r2SCAN gives the (102) surface of HfFeCo2 [P4/mmm] an E_vac − EF of 4.41 eV.
r2SCAN predicts that Sc₆Ta₃C₆S₂Br [P3̄m1] has a bulk modulus B0 of 165 GPa.
r2SCAN+rVV10 gives Mn₂Ga₂Se₅ [P3̄m1] a maximum local magnetic moment of 4.32 μ_B, a spontaneous magnetization of 0.00 T and a magnetic energy difference ΔE = E_other − EFM (lowest-energy other order) of -46 meV per magnetic atom.
r2SCAN+rVV10 gives Mg₃HgSe₄ [P4̄3m] a shear modulus G of 16 GPa and an E of 43 GPa.
r2SCAN predicts that the (101) surface of HoPt [Pnma] has a γ_surf of 1.35 J m-2.
r2SCAN predicts that RhIr₄ [I4/m] has a crystal density of 20.54 g cm⁻³, a formation energy ΔEcp relative to the most competing phases of 2 meV/atom, an atomization energy per atom of 6.80 eV atom⁻¹ and a total density of states (TDOS) at EF of 0.99 per eV per atom.
r2SCAN gives Nb₃Ir₂B₄(010) [Immm] a γ_surf of 2.73 J m-2.
r2SCAN predicts that ReO3-type AlF₃(110) has an ionization potential of 10.66 eV.
HSE06 gives AgPH₂ [I422] a calculated minimum direct band gap of 3.17 eV.
r2SCAN predicts that the (111) surface of Gd2MgHfO6 [P21/c] (against: GaAs) has a semilocal ionisation potential IP = E_vac − EV of 6.92 eV and a semilocal EA of 2.10 eV.
r2SCAN gives BeCN₂(010) [Pna2₁] a γ_surf of 1.37 J m-2.
r2SCAN gives Rb₃Ag₂H₄I₄F₅(001) [P4̄2m] (remark: may be polar) a γ_surf of 0.82 J m-2.
HSE06 gives Li₈Sr₈Mg₂Ga₈Al₁₃SiN₃₁ [P1] a calculated minimum direct band gap of 3.42 eV and a calculated SOC-corrected band gap of 3.36 eV.
r2SCAN predicts that MgZn₂BeTe₄ [Pc] has a net magnetization of 0.00 Bohr magnetons per atom.
r2SCAN+rVV10 gives Na₂AgAs [Cmme] a net magnetization of 0.00 Bohr magnetons per atom.
r2SCAN predicts that Cu₂Mg₂PH₄Cl₇ [Pc] has a crystal density of 2.39 g cm⁻³, a formation energy ΔEcp relative to the most competing phases of 37 meV/atom and an atomization energy per atom of 3.10 eV atom⁻¹.
r2SCAN gives Sc₃GeS₂(103) [Immm] an E_vac − EF of 3.40 eV.
GW (G0W0 from r2SCAN) predicts that K₅Pt₂H₂S₄O₁₂ICl₄ [Cm] (start: r²SCAN) has a calculated VBM–CBM gap of 2.83 eV.
Measurements on Cu2ZnSiS4 (orthorhombic, Pmn21) find a density of 3.94 g/cm³. r2SCAN predicts that stannite Cu₂ZnSiS₄ has a crystal density of 4.05 g cm⁻³, a formation energy ΔEcp relative to the most competing phases of -12 meV/atom and an atomization energy per atom of 3.89 eV atom⁻¹.
r2SCAN predicts that Zn₄AlAsS₄ [I4̄] has an atomic volume of 20.3 A^3/atom.
r2SCAN, without spin-orbit coupling, over all directions predicts that Mg₃ZnS₄ [Pmn2₁] has a conduction-band effective mass of 0.28 m₀.
r2SCAN gives Hf₃Pt₃In₂Sb [Imm2] a shear modulus G of 49 GPa and an E of 133 GPa.
HSE06 gives KThAsSe [R3m] a calculated minimum direct band gap of 2.38 eV and a calculated SOC-corrected band gap of 2.19 eV.
As measured, Ti7O13 (P-1) has a volume of 10.52 Å³/atom (diffraction). r2SCAN predicts that Ti₇O₁₃ [C2/m] has an atomic volume of 11.1 A^3/atom.
r2SCAN predicts that Mg₈ZnN₆ [P6₃/mcm] has a net magnetization of 0.00 Bohr magnetons per atom.
r2SCAN predicts that CuPS [Pnma] has an E_f of -0.30 eV atom⁻¹.
r2SCAN, against HSE06's band edges gives a P dopant on a S site (PS) in Ga₂S₃ [P6₃cm] a donor level below the CBM of 2.25 eV, an acceptor level above the VBM of 1.33 eV, a deepest defect level measured from the nearest band edge of 1.33 eV, a photon energy at the acceptor emission maximum of 1.54 eV and a classical carrier capture barrier ΔEb of 0.86 eV.
When Ir (fcc, Fm-3m) is measured, the shear modulus is 209 GPa and the Young's modulus is 524 GPa. r2SCAN predicts that Ir [Fm3̄m] has a shear modulus G of 221 GPa and an E of 552 GPa.
r2SCAN predicts that SrMnSiO₅(110) [P1̄] has an ionization potential of 6.44 eV.
the study of adsorption in HSE06 (starting from r2SCAN's structures) predicts that wurtz-stannite Ag₂CdGeS₄(010) has a HSE06 adsorption energy of CO of -0.24 eV.
r2SCANh gives KHf₂N₃ [I4/mmm] a net magnetization of 0.00 Bohr magnetons per atom.
r2SCAN gives a neutral O vacancy in Sn(TeO3)2 [Pa-3] (O-rich) a defect formation energy of 3.14 eV.